rev-vdW-DF2 run on CoCl2 [C2/m], on the lattice of MnCl2 finished: net magnetic moment μ = 0.0 μB per atom
DFT-PBEsol run on orthorhombic Sr3P4 [No. 43] finished: mean atomic volume = 25 Å³ per atom [expt.: volume = 25.90 Å³/atom (diffraction)]
DFT-PBE run on Sr3Zr2SnO9 [P4/mmm], on the lattice of Sr3Ti2SnO9 finished: calculated band gap = 3.7 eV
PET-OMat-S+D3(BJ) (machine-learned potential) run on monoclinic PtHfSe4 [No. 10] finished: G_Hill = 12.60 GPa, Hill-averaged Young's modulus = 32.49 GPa
PBE+SOC run on bcc niobium finished: average DOS within approximately ±0.2 eV of the Fermi level = 1.551 states/eV per atom, Fermi-surface average of v_F = 5.488 10⁵ m/s
DFT (LDA) run on rutile tin dioxide [No. 136], uniaxially strained by +3% along [001], zero transverse strain finished: lowest optical phonon frequency at Γ (imaginary shown as negative) = 121.3 cm^-1
PBE+D3(BJ) run on rhombohedral ordered GaTe0.5Se0.5 [No. 160] finished: a-axis lattice constant = 3.939 angstrom, cell length c = 24.30 angstrom, ρ = 5.279 g/cm^3, mean nearest-neighbour distance = 2.517 angstrom, distance from selenium to the closest atom in its first coordination shell = 2.533 angstrom, longest Se–neighbour distance in the first coordination sphere = 2.533 angstrom
DFT (LDA) run on trigonal InAgAu3 [No. 156], +2% (0001) biaxial strain, out-of-plane dimension fixed finished: average DOS within approximately ±0.2 eV of the Fermi level = 0.323 states/eV per atom, ΔE vs. the undeformed cell = 12.45 meV per atom, average in-plane stress (tensile positive) = 4.960 GPa
DFT (LDA) run on hexagonal tantalum diboride, ε_biax = -0.75% in the (0001) plane finished: mean atomic volume = 9 Å³ per atom [expt.: unstrained TaB2 (P6/mmm): volume = 8.93 Å³/atom (diffraction)]
rSCAN run on ZrPbBr6, two-dimensional (2D) nanosheet, in-plane strain: -3%, biaxial finished: EA = 4.3 eV
RPBE run on tetragonal Ga4Au3Ba [No. 123] finished: average DOS within approximately ±0.2 eV of the Fermi level = 0.429 states/eV per atom
DFT-PBEsol run on monoclinic Al3InSc2N6 [No. 8] finished: calculated band gap = 1.7 eV
LAK run on monoclinic TaScCl8 [No. 3] (remark: doubtful: it includes the strain energy of another functional's geometry) finished: formation energy from the elements = -1.9 eV/atom
MACE-MPA-0 (machine-learned potential) run on rhombohedral LuSbO3 [No. 148] finished: mean atomic volume = 16 Å³ per atom
DFT-PBE run on Mo3Mn20C6 [Fm-3m] finished: highest spin magnetic moment among all atomic sites = 1.020 μ_B
Stillinger-Weber (force field) run on Cd2HgS3 [P3m1], -1% biaxial strain in the (0001) plane (remark: without LO-TO splitting) finished: highest Γ-point phonon frequency = 381 cm^-1
MACE-MPA-0+D3(BJ) (machine-learned potential) run on monoclinic TiSiN2O [No. 9], +2.4% (001) biaxial strain, out-of-plane dimension fixed (remark: doubtful: it relaxed to a cell whose proportions differ from the given one's by over 8%) finished: ΔE vs. the undeformed cell = 13.01 meV per atom, average in-plane stress (tensile positive) = 6.153 GPa
HSEsol run on BiSb3Te6, sheet finished: EA = 4.5 eV
CHGNet 0.3.0 (machine-learned potential) run on cubic yttrium phosphide [No. 225] finished: G_Hill = 24.29 GPa, Hill-averaged Young's modulus = 66.78 GPa, single-crystal elastic constant C11 = 148.2 GPa, single-crystal elastic constant C12 = 59.06 GPa, single-crystal elastic constant C44 = 15.79 GPa, Hill-averaged Poisson ratio = 0.375
DFT-r2SCAN run on orthorhombic Sn2HfGeO8 [No. 35], [100] axis strained uniaxially by +1.5% finished: electron effective mass = 0.30 m₀
DFT-PBEsol run on YSc2AlN4 [Pm] finished: ρ = 4.054 g/cm^3, mean nearest-neighbour distance = 2.026 angstrom, a-axis lattice constant = 4.728 angstrom, b-axis length = 3.548 angstrom, cell length c = 6.392 angstrom, cell angle beta (conventional cell) = 90.13 °
DFT-r2SCAN run on monoclinic sodium chromite [No. 12], [010]–[001] shear strain: +3.38% finished: mean nearest-neighbour distance = 2.085 angstrom, distance from chromium to the closest atom in its first coordination shell = 2.013 angstrom, longest Cr–neighbour distance in the first coordination sphere = 2.019 angstrom
vdW-DF2 run on Cd5S3Se2 [R3m] finished: mean atomic volume = 29 Å³ per atom
DFT-PBEsol run on CuScO2 [P-6m2], at 2.5 GPa finished: volumetric strain = -1.645 %